Simulation summary

compound  space group  case  theory  remark  result  experiment
SnHfO$_{4}$  P4/mmm  -  revPBE  doubtful: it includes the strain energy of another functional's geometry  formation energy from the elements -2.2 eV/atom  -
beta-beryllium monoxide  -  biaxially strained by +2% in the (001) plane  PBEsol  -  lattice strain Δd/d$_{0}$ of the (001) planes -0.906 %  -
GeSi$_{13}$  R3m  -  GFN1-xTB (tight binding)  -  CBM effective mass 0.36 m_0  -
HfZrCl8  P2  +1.5% biaxial strain in the (001) plane, other dimensions held  HSE06@PBE  -  theoretical smallest direct gap 5.276 eV  -
gallium(III) phosphate  I$\bar{4}$  -  r2SCAN  -  Voigt–Reuss–Hill shear modulus 19.92 GPa; Hill Young's modulus E$_{H}$ 47.65 GPa; C$_{11}$ 59.50 GPa; C$_{12}$ -9.95 GPa; C$_{13}$ 22.73 GPa  -
tetragonal AGS  -  -  PBE  -  average volume per atom 22 Å^3/atom  volume = 21.30 Å³/atom (diffraction)
Sn$_{2}$Co$_{3}$S$_{2}$  R$\bar{3}$m  -3% biaxial (11$\bar{2}$0) strain at constant perpendicular cell length  LDA  -  D(E) averaged from about 0.2 eV below to about 0.2 eV above E$_{F}$ 0.651 states/eV per atom; DOS spin polarization near E$_{F}$ 3.62 %; largest local spin magnetic moment μ$_{spin}$ 0.135 μB; strain-induced change in total energy 27.97 meV atom⁻¹; mean biaxial stress (tension positive) -10.94 GPa  unstrained Sn2Co3S2 (rhombohedral shandite, R-3m): ordered moment = 0.3 μB (for Co, earlier transport measurements as cited)
GaBiSe$_{2}$Te  -  freestanding sheet, keeping the BiSbSe$_{2}$Te lattice  HSE06  -  theoretical band gap E$_{g}$ 0.0 eV  -
Sn$_{2}$MnK$_{3}$O$_{7}$  C2/c  -  PBE+U  -  average volume per atom 20 Å^3/atom  -
InScYN$_{3}$  I4mm  biaxially strained by -2% in the (100) plane  HSE03  -  theoretical band gap E$_{g}$ 1.4 eV  -
WC-type niobium(III) nitride  -  biaxially strained by +1.2% in the (10$\bar{1}$0) plane  PET-OMat-S (machine-learned potential)  -  average volume per atom 11 Å^3/atom  unstrained NbN (P-6m2): volume = 10.44 Å³/atom (diffraction)
GeSi$_{7}$  P$\bar{4}$3m  -  optB88-vdW  -  theoretical band gap E$_{g}$ 0.6 eV  -
Sr2MnOF6  Cc  -  PBE+U  -  formation energy from the elements -3.4 eV/atom  -
Nb$_{2}$CN  Pmmn  -2% axial strain in the [001] direction  r2SCAN  -  theoretical band gap E$_{g}$ 0.0 eV  -
AgYSTe  Pmm2  -  HSE06  -  theoretical band gap E$_{g}$ 0.7 eV  -
Tl$_{3}$SbS$_{3}$  R3m  +1.5% axial strain in the [11$\bar{2}$0] direction  PBEsol  -  lowest zone-center optical phonon frequency (negative if imaginary) 31.03 cm⁻¹  -
Hf3ZrO8  P-4m2  +2.4% biaxial strain in the (001) plane  PBE0@PBE  -  theoretical band gap E$_{g}$ 6.6 eV  -
TaAuN$_{2}$  R$\bar{3}$m  -  PBE  -  average volume per atom 14 Å^3/atom  -
SnAu$_{4}$Sb  R3  -  r2SCAN  doubtful  longest Sb bond length in the first coordination shell 3.607 Å  -
NaCsF$_{2}$  P4/mmm  -  GW (G₀W₀@PBE)  -  theoretical smallest direct gap 7.428 eV  -
CuZnCl4  P-4m2  -  PBE+D3(BJ)  -  average volume per atom 23 Å^3/atom  -
cubic cadmium(II) sulfide  F$\bar{4}$3m  biaxially strained by +3% in the (001) plane  r2SCAN+D4  -  strain-induced change in total energy 5.789 meV atom⁻¹; mean biaxial stress (tension positive) 1.198 GPa  -
silver chromium disulfide  R3m  -  PBE  without LO-TO splitting  highest phonon wavenumber at q = 0 (without LO–TO splitting) 371 cm⁻¹  -
ZnMg$_{3}$O$_{4}$  Pm$\bar{3}$m  +2.25% shear deformation between [001] and [110]  PBE  -  strain-induced change in total energy 1.983 meV atom⁻¹; shear stress component 2.838 GPa  -
Ni$_{2}$CoCu  P$\bar{6}$m2  -  PBEsol  -  average volume per atom 11 Å^3/atom  -
Al$_{2}$Ga$_{2}$B$_{3}$As$_{7}$  I$\bar{4}$m2  uniaxial [100] strain of +2.4%, laterally clamped  PBEsol  -  CBM effective mass 0.29 m_0  -
Sn$_{2}$Ga  Fm$\bar{3}$m  -  LDA  -  average volume per atom 26 Å^3/atom  -
CSi9  Cm  -  PBE  -  crystal density 2.426 g/cm³; average nearest-neighbour interatomic distance 2.192 Å; unit-cell parameter a 12.30 Å; unit-cell edge length b 3.709 Å; lattice parameter c 9.124 Å; β (conventional cell) 119.5 °  -
ScLuSi$_{2}$O$_{7}$  C2  -  PBEsol  -  theoretical smallest direct gap 4.648 eV  -
Ru$_{4}$GeSi$_{3}$  R3  +2.4% axial strain in the [0001] direction  r2SCAN  -  average volume per atom 14 Å^3/atom  -
TiZn$_{2}$GeO$_{6}$  R3  -  PBEsol  -  formation energy from the elements -2.0 eV/atom  -
KAgBr2  P-3m1  at 2 GPa  r2SCAN  -  unit-cell parameter a 4.194 Å; lattice parameter c 7.235 Å; crystal density 4.622 g/cm³; average nearest-neighbour interatomic distance 2.954 Å; shortest K nearest-neighbour distance 3.178 Å; longest K bond length in the first coordination shell 3.617 Å  -